DFT-r2SCAN predicts that Ba2Ca6Ir (Fm-3m) has a V/N of 43.4 Å³ per atom.
DFT-r2SCAN gives GdPd3 (Pm-3m) a V/N of 17.4 Å³ per atom. In the lab, it shows a volume of 16.98 Å³/atom (diffraction).
DFT-r2SCAN gives Ga2Ni6Pr3 (Im-3m) a V/N of 16.8 Å³ per atom.
DFT-r2SCAN predicts that CuCoOS (P21/m) has a V/N of 14.5 Å³ per atom.
r2SCAN+rVV10 gives C14H28N2O4 (P-1) a V/N of 7.9 Å³ per atom. Experiment gives it a volume of 8.64 Å³/atom (296 K, diffraction).
DFT-r2SCAN gives AlLa4Pd3 (Pmm2) a V/N of 26.6 Å³ per atom.
DFT-r2SCAN gives Ba4O5Pb (I4) a V/N of 20.6 Å³ per atom.
DFT-r2SCAN gives CrFe2 (P-3m1) a V/N of 11.4 Å³ per atom.